At the DFT-PBEsol level, IrRuSe6Sr [No. 149] shows an E_f of -0.48 eV/atom.

According to DFT-PBEsol, Co2FePd5 [No. 139] has a near-Fermi-level density of states (DOS, window half-width ≈ 0.2 eV) of 0.975 states/eV per atom, a spin polarisation near the Fermi level of -72.08 % and a highest spin moment of any atom of 3.263 μ_B.

At the HSE06+D3(BJ) level, Ga2SeS [R3m] (-0.5% uniaxial strain along [1-100]) shows a cell volume per atom of 22.1 Å³/atom.

According to DFT-PBEsol, AgTi [No. 187] has a cell volume per atom of 16.7 Å³/atom. When AgTi (P4/mmm) is measured, the volume is 17.17 Å³/atom (diffraction).

According to r2SCAN+D3(BJ), ordered Mg0.5Cd0.25Zn0.25O [No. 121] (+0.8% biaxial strain in the (001) plane) has a computed band gap E_g of 1.93 eV.

At the HSE12s level, AsKLiRb [No. 216] shows a cell volume per atom of 32.5 Å³/atom.

According to SCAN+rVV10, CSe2W2 [No. 166] has an E_f of -0.11 eV/atom.

At the DFT-PBEsol level, Au5BiF8 [C2/m] (remark: doubtful) shows a reciprocal of the direction-averaged inverse hole effective mass of 0.884 m_e.

At the PET-OMat-S+D3(BJ) (machine-learned potential) level, ordered Cs0.25K0.75H [No. 139] shows an E_f of -0.25 eV/atom.

At the DFT (LDA) level, Si3C [P3m1] (at 9 GPa) shows a near-Fermi-level density of states (DOS, window half-width ≈ 0.4 eV) of 0.297 states/eV per atom.

At the CAM-B3LYP+SOC level, AlCuSTe [No. 9] (+3% biaxial strain in the (001) plane) shows a computed E_g (direct) of 5.019 eV.

According to MACE-MPA-0 (machine-learned potential), Cl2La2OS3Sn2 [No. 6] has a minimum optical phonon frequency ω_min at the Γ point (imaginary modes negative) of 34.37 cm-1.

According to HISS, yttrium hypocarbide (Y2C) [No. 164] has a computed band gap E_g of 0.00 eV. Experimentally, Y2C (R-3m) has a band gap of 0 eV (metallic, no gap).

According to PET-MAD-S 1.6 (machine-learned potential), Pb2S3Sr [No. 164] has a polycrystalline shear modulus in the Voigt-Reuss-Hill approximation of 30.37 GPa, an isotropic Young's modulus in the Voigt–Reuss–Hill (VRH) scheme of 76.76 GPa, an elastic tensor component C11 of 92.58 GPa, an elastic tensor component C12 of 30.20 GPa, an elastic tensor component C13 of 40.65 GPa and an elastic tensor component C33 of 79.32 GPa.

At the DFT-PBEsol level, GePd3Sr2 [No. 166] shows a bulk elastic modulus of 89 GPa.

At the r2SCAN+D3(BJ) level, N2O2Pt [No. 166] shows a minimum optical phonon frequency ω_min at the Γ point (imaginary modes negative) of 60.25 cm-1.

At the DFT-HSE06 level, C6CaMgN6O6Sr [No. 146] shows a cell volume per atom of 10.4 Å³/atom.

According to DFT-PBEsol, ordered Cd0.5Zn0.5Se0.5Te0.5 [No. 160] has a cell volume per atom of 28.1 Å³/atom.

At the MACE-MPA-0 (machine-learned potential) level, Sr5CdO6 [C2/m] shows a minimum optical phonon frequency ω_min at the Γ point (imaginary modes negative) of 76.28 cm-1.

At the DFT-r2SCAN level, ordered FrTlI0.5Br1.5 [No. 6] shows an avg. distance from Br to its 6 NNs of 3.564 angstrom and an avg. distance from I to its 6 NNs of 3.681 angstrom.

At the SevenNet-l3i5 (machine-learned potential) level, ordered GaP0.25As0.25Sb0.5 [No. 115] shows an elastic tensor component C44 of 32.38 GPa, a ν_H of 0.285, an estimated Vickers hardness (empirical correlation) of 4.131 GPa, a polycrystalline P-wave velocity of 4.232 km/s, a transverse wave speed c_T in a polycrystalline solid of 2.322 km/s and a Debye temperature from elastic constants of 261.1 K.

According to PBEsol+D3(BJ), AsGa6P2Sb3 [No. 12] (remark: doubtful: it includes the strain energy of another functional's geometry) has an E_f of -0.04 eV/atom.

According to DFT-r2SCAN, C54-titanium disilicide (-3.6% biaxial strain in the (001) plane) (remark: without LO-TO splitting) has a highest optical phonon frequency at Γ of 452 cm-1.

At the PET-OMAD-S (machine-learned potential) level, KNaPRb [No. 186] shows a bulk elastic modulus of 16 GPa.